Computed values

We ran PBEsol on YPt₂Zn (I4/mmm) and found that its volume is 17.0 Å³ per atom.
When AlHCl (I4/mmm) is calculated with PET-MAD-S 1.6 (machine-learned potential), the volume is 25.0 Å³ per atom.
When B3 TiN is calculated with PBEsol, the volume is 11.8 Å³ per atom. As measured, TiN (Fm-3m) has a volume of 9.51 Å³/atom (diffraction).
When Ruddlesden-Popper Ba₂ZrO₄ (at 3 gigapascals) is calculated with PET-MAD-S 1.6 (machine-learned potential), the volume is 16.5 Å³ per atom. Experiment gives Ba2ZrO4 (I4/mmm) at ambient pressure a volume of 17.16 Å³/atom (diffraction).
We ran PET-MAD-S 1.6 (machine-learned potential) on Ga₃AlP₂As₂ (Pmm2) and found that its volume is 21.6 Å³ per atom.
When Cs₂Cd₂SSe₂ (C2/m) (ε_biax = +2% in the (100) plane) is calculated with LDA, the volume is 32.1 Å³ per atom.
When HInSe₂ (R3m) is calculated with HSE06, the volume is 24.8 Å³ per atom.
We ran HSE06 on Bi₂Se₃ (P2₁/m) (ε_biax = -4.5% in the (100) plane) and found that its volume is 31.7 Å³ per atom. As measured, unstrained Bi2Se3 (R-3m) has a volume of 28.38 Å³/atom (diffraction).